Formula  Symmetry  Case  Theory  Remark  Volume [Å³ per atom]  lab value
Ge7C  Amm2  -  PW91  -  21.0  -
CsCl-type ClRb  -  (110)-plane biaxial strain: -2.4%  PBEsol  -  28.5  unstrained ClRb (Fm-3m): volume = 35.63 Å³/atom (diffraction)
Bi<sub>2</sub>SbSe<sub>3</sub>  No. 164  -  PET-OMat-S (machine-learned potential)  -  27.6  -
tantalum niobium carbide (TaNbC<sub>2</sub>)  No. 187  (0001)-plane biaxial strain: +1.6%  LDA  -  13.0  -
platinum silicide (Pt<sub>2</sub>Si)  No. 194  -  PBE  -  15.2  Pt2Si (I4/mmm): volume = 15.49 Å³/atom (diffraction)
lutetium gallium scandium oxide (Lu<sub>2</sub>GaScO<sub>6</sub>)  No. 187  +3% axial strain in the [1-100] direction  LDA  -  12.2  -
tungsten molybdenum oxide (WMoO<sub>6</sub>)  No. 51  (100)-plane biaxial strain: +1%  PBE  -  14.7  -
iron silicide (Fe<sub>3</sub>Si)  No. 223  -  MACE-MPA-0 (machine-learned potential)  -  11.3  Fe3Si (Fm-3m): volume = 11.34 Å³/atom (diffraction)
BiIn<sub>5</sub>Sb<sub>4</sub>  No. 8  -  LDA  -  34.3  -
barium silicide (BaSi)  No. 63  -  AM05  -  30.4  volume = 30.97 Å³/atom (diffraction)
MoTiPb<sub>2</sub>O<sub>6</sub>  No. 87  -  CHGNet 0.3.0 (machine-learned potential)  -  13.2  -
TaNb3N4  Cmmm  -  PBE  -  10.8  -
ZrTaSi2  P21/m  -  PBE  -  16.5  -
Al2GaNAs2  P3m1  -  PBE  -  19.5  -
Zr<sub>2</sub>In<sub>3</sub>Al<sub>3</sub> intermetallic  No. 115  -  PET-OMAD-S (machine-learned potential)  -  19.3  -
EuMnGaAl<sub>2</sub> intermetallic  No. 62  -  PBE+U  -  19.8  -
GaAlP2  P-4m2  +1% biaxial strain in the (001) plane  GFN1-xTB (tight binding)  -  22.1  -
C<sub>2</sub>HfSi  No. 186  -  PBEsol  -  13.0  -
In2Ge2O7  Fd-3m  +2.4% biaxial strain in the (001) plane  CHGNet 0.3.0 (machine-learned potential)  -  11.3  unstrained In2Ge2O7 (C2/m): volume = 12.73 Å³/atom (300 K, diffraction)
Se<sub>2</sub>Si  No. 72  -2.4% axial strain in the [001] direction  PBE+D3  -  28.1  unstrained Se2Si (Ibam): volume = 28.28 Å³/atom (diffraction)
zirconium titanium oxide (ZrTiO<sub>4</sub>)  No. 115  at 4 GPa  PBEsol  -  10.1  -
hafnium zirconium oxide (HfZrO<sub>4</sub>)  No. 115  -  RPBE  -  11.7  -
Fe<sub>2</sub>Co<sub>3</sub>Ni<sub>3</sub> intermetallic  No. 99  -2.25% axial strain in the [110] direction  PET-OMat-S (machine-learned potential)  -  10.9  -
tungsten phosphide (WP<sub>2</sub>)  No. 12  (100)-plane biaxial strain: +2%  PBEsol  -  14.8  unstrained WP2 (C2/m): volume = 14.60 Å³/atom (diffraction)
211 MAX phase AlCNb<sub>2</sub>  -  -  r2SCAN  -  14.5  -
L12 FePt<sub>3</sub>  No. 221  -  PBE  not the ground state  14.9  volume = 14.42 Å³/atom (diffraction)
AgIn<sub>2</sub> intermetallic  No. 139  at 1.5 GPa  SevenNet-0 (machine-learned potential)  -  22.5  AgIn2 (I4/mcm) at ambient pressure: volume = 22.17 Å³/atom (diffraction)
B20 MnSi  No. 198  (001)-plane biaxial strain: -2.25%  PET-OMat-S (machine-learned potential)  -  11.2  unstrained MnSi (P213): volume = 11.82 Å³/atom (diffraction)
monoclinic O<sub>2</sub>Zr  -  (100)-plane biaxial strain: -0.8%  PBE  -  11.9  unstrained O2Zr (P21/c): volume = 11.88 Å³/atom (diffraction)
gray tin (Sn)  -  -  PET-OMAD-S (machine-learned potential)  -  34.8  volume = 34.19 Å³/atom (diffraction)
SbAlSeTe2  R3m  -  PBE+D3(BJ)  -  26.8  -
InBNSb  P3m1  -  PBE+D3(BJ)  -  17.5  -